DFT results

According to DFT-PBEsol, a monoclinic HfTiGe<sub>2</sub>(010) slab in P2<sub>1</sub>/m (7.6 Å film) has a calculated E<sub>gap</sub> of 0.00 eV.
According to DFT-r2SCAN, monoclinic Ta<sub>3</sub>NbO<sub>10</sub> in Pm has an a-axis lattice constant of 5.624 Å, a cell parameter along the b axis of 3.563 Å, a lattice parameter c of 12.06 Å, a ρ of 5.466 g/cm3, an average nearest-neighbor distance of 1.859 Å and a cell angle beta (conventional cell) of 90.02 degrees.
According to DFT-PBEsol, orthorhombic TiNiGeSi in Pmn2<sub>1</sub> has a volume per atom of 13.5 Å^3/atom.
At the PW91 level, rhombohedral Na<sub>4</sub>Sb<sub>4</sub>Se<sub>7</sub>S in R3m (remark: doubtful: it includes the strain energy of another functional's geometry) shows an E<sub>f</sub> of -0.69 eV/atom.
According to GLLB-SC, monoclinic WMoS<sub>2</sub>Se<sub>2</sub> in Pm has a hole conductivity effective mass (directional harmonic mean) of 0.891 m_0.
At the DFT-PBEsol level, In4Al4P4SbAs3 in Cm shows a hole conductivity effective mass (directional harmonic mean) of 0.182 m_0 and a ΔE<sub>mix</sub> vs. Pm InAlPAs and Pm InAlPSb of -0.148 meV per atom.
At the TPSS level, a P<sub>N</sub> center (site 1 of 3) in orthorhombic Ti<sub>8</sub>CN<sub>7</sub> in Cmmm (14.3% P) shows an electronic DOS in a window of about ±0.4 eV centered on the Fermi energy of 0.419 states/eV per atom.
According to WC, tetragonal Ti<sub>4</sub>Nb<sub>3</sub>Al<sub>9</sub> in P4/mmm has an electronic DOS in a window of about ±0.4 eV centered on the Fermi energy of 0.639 states/eV per atom.
According to DFT-PBEsol, an orthorhombic SnGe<sub>2</sub>C<sub>3</sub>(010) slab in Imm2 (15.0 Å film, hydrogen-capped) has an IP of 4.24 eV.
According to DFT-PBEsol, the (001) surface of Ti2SnGeO8 in Immm (9.8 Å film) has an electron affinity χ of 5.81 eV.
At the SevenNet-l3i5 (machine-learned potential) level, a neutral Mg vacancy (next to 3 S and 1 Se) in Mg4S2SeTe in P3m1 (32-atom cell, from the pure elements) shows an energy of formation of 4.43 eV.
According to DFT-PBEsol, the (001) surface of Co5Pt in P2/m (18.4 Å film) has a surface formation energy of 2.70 J m-2.
At the DFT-PBEsol level, tetragonal TaNbC<sub>2</sub> in P4/mmm shows a volume per atom of 11.0 Å^3/atom.
At the DFT-PBE level, a neutral H<sub>i</sub> center in trigonal TiVI<sub>6</sub> in P-31m (24-atom cell) shows an electronic DOS in a window of about ±0.4 eV centered on the Fermi energy of 0.604 states/eV per atom, a spin polarization around the Fermi energy of 62.07 %, a net magnetic moment of the simulation cell (spin only) of 7.841 Bohr magnetons and a largest local spin magnetic moment μ<sub>spin</sub> of 1.437 Bohr magnetons.
According to PBE+D3(BJ), a two-dimensional structure of monoclinic AgSbBr<sub>4</sub> in P2/m (2 layers) has a cleavage energy of 0.22 J m-2.
According to DFT-PBEsol, PtNiGeSi in Pmc21 has a θ<sub>D</sub> from the mean sound velocity of 379.1 K.
At the DFT-PBEsol level, the (10-10) surface of wurtzite ZnSe in P63mc (6.9 Å film) shows a surface formation energy of 0.36 J m-2. In experiments on ZnSe (F-43m), the surface energy is 0.6 J/m² ((110) face, fracture energy, fracture experiments).
At the DFT (LDA) level, a rock-salt NaBr(110) slab in Fm-3m (10.5 Å film) shows an electron affinity χ of 2.50 eV. As measured, NaBr (Fm-3m) has an electron affinity of 0.4 eV (experimental parameter quoted from the review by Poole et al.).
According to DFT-PBE, the (010) surface of GaNbO4 in Cmmm (6.7 Å film) has an IP of 7.23 eV.
According to PW91, an orthorhombic VPtNi(010) slab in Imm2 (5.5 Å film) (remark: doubtful: it includes the strain energy of another functional's geometry) has a surface formation energy of 2.91 J m-2.
At the DFT-r2SCAN level, hexagonal Ta<sub>2</sub>W<sub>3</sub>N<sub>5</sub> in P-6m2 shows an electronic DOS in a window of about ±0.4 eV centered on the Fermi energy of 0.372 states/eV per atom.
According to DFT-r2SCAN, WReO6 in Cmmm has an electronic DOS in a window of about ±0.4 eV centered on the Fermi energy of 0.210 states/eV per atom.
At the PW91 level, monoclinic Al<sub>5</sub>GaN<sub>6</sub> in C2/m (remark: doubtful: it includes the strain energy of another functional's geometry) shows an E<sub>f</sub> of -1.04 eV/atom.
At the MACE-MPA-0 (machine-learned potential) level, tetragonal BaCaPd<sub>4</sub>As<sub>4</sub> in I4/mmm shows a shear modulus (VRH average) of 24.83 GPa, an aggregate Young's modulus Y (VRH) of 63.67 GPa, a frequency of the highest optical mode at Γ in the computed cell of 179.2 cm-1, a ΔE<sub>mix</sub> vs. P4/mmm BaPd<sub>2</sub>As<sub>2</sub> and P4/mmm CaPd<sub>2</sub>As<sub>2</sub> of 18.62 meV per atom, a ν (Hill average) of 0.282 and a polycrystalline longitudinal elastic wave velocity v<sub>l</sub> of 3.365 km/s.